Crystal & Symmetry & System & observed & Method & Remark & Result \\
\hline
Cu2In2S3Se & C2 & Cl substituting for S (site 1 of 2), 1 in 12 & CuInSe0.5S1.5 (alloy, I-42d): band gap = 1.33 eV (film, 295 K, optical transmission) & r²SCAN & - & calculated widest gap in the density of states around E_F 0.230 eV; calculated occupied-unoccupied gap 0.000 eV \\
MoSiC2 & P63mc, no. 186 & Sb at the Si position (Sb_Si), 1 out of 8 & - & PET-OMat-S (machine-learned potential) & - & substitutional energy 2.88 eV \\
Ti2VPt & Fm-3m & - & - & PBE & - & DOS within ~0.4 eV of E_F 0.909 states/eV per atom; spin polarisation near the Fermi level -38.08 %; largest on-site spin moment 0.858 μB \\
PtFe (10-10) & R-3m, no. 166 & 3.9 Å thin film & - & PBEsol & - & DOS within ~0.2 eV of E_F 0.974 states/eV per atom; spin polarisation near the Fermi level -53.31 %; largest on-site spin moment 3.096 μB \\
Co2PBr (11-20) & P-6m2, no. 187 & 6.5 Å thin film & - & PBEsol & - & vacuum work function 4.78 eV \\
SnGe2Te3 (010) & Cm, no. 8 & 8.6 Å thin film & - & PET-OMat-S (machine-learned potential) & - & specific surface energy 0.20 J/m^2 \\
m-HfO2 (001) & - & 7.9 Å thin film & bulk HfO2 (P21/c): band gap = 5.9 eV & HSE06@PBE & - & calculated band gap 6.10 eV \\
Cs3TaO8 & I-42m, no. 121 & F at the O position (F_O) (site 1 of 2), 1 out of 16 & - & PBEsol & - & total spin magnetic moment of the cell 1 μB; largest on-site spin moment 0.392 μB \\
MgGa2O4 & R3m & neutral O vacancy (site 2 of 4), 28-atom cell & - & PBEsol & - & mean radial displacement of the defect's first coordination shell (positive outward) -0.062 Å; largest displacement of a host atom 0.526 Å \\
Sr2Ca2SiGe (100) & Pmn21, no. 31 & 9.8 Å thin film & - & HSE06@PBE & - & calculated lowest direct bandgap 0.586 eV \\
Cu2AlSn & P-6m2, no. 187 & neutral Al-site vacancy (V_Al), 32 atoms per supercell, pure elements as reference & - & LDA & doubtful: it includes the strain energy of another functional's geometry & formation enthalpy 2.14 eV \\
MnCoAl2 (110) & P4/mmm, no. 123 & 7.9 Å thin film & - & PET-OMat-S (machine-learned potential) & - & specific surface energy 1.91 J/m^2 \\
ordered Mg0.5Zn0.5O (11-20) & R3m, no. 160 & 8.1 Å thin film & - & HSE06 & - & conduction band minimum below the vacuum level 3.03 eV \\
ordered In0.5Ga0.5Se & P3m1, no. 156 & neutral Se-site vacancy (V_Se) (site 1 of 6), 36 atoms per supercell, pure elements as reference & - & r2SCAN+D3(BJ) & - & formation enthalpy 3.54 eV \\
awaruite (FeNi3) & - & - & - & PBE & doubtful: it includes the strain energy of another functional's geometry & alloy formation energy referenced to the Fm-3m phases of iron and nickel -130.7 meV per atom \\
alpha-cristobalite SiO2 (001) & P41212, no. 92 & 8.8 Å thin film & SiO2 (amorphous): mean surface energy = 0.259 J/m² (296 K, surface in air, HF solution calorimetry) & BKS (force field) & - & specific surface energy 3.12 J/m^2 \\